Simulation summary

Calculations on cubic Ni1 Pt3 Sb4 Y4 (P-43m) with SevenNet-l3i5 (machine-learned potential) yield a volume of 23.6 Å³/atom.
Calculations on YScInN3 (I4mm) with PET-OMAD-S (machine-learned potential) yield a volume of 12.7 Å³/atom.
With SevenNet-l3i5 (machine-learned potential), we obtain for brookite TiO2 (Pbca) a volume of 11.0 Å³/atom. Measurements on TiO2 (Pbca) find a volume of 10.72 Å³/atom (diffraction).
Calculations on cubic ZnS with PBE yield a volume of 20.2 Å³/atom. Measurements on it find a volume of 19.09 Å³/atom (diffraction).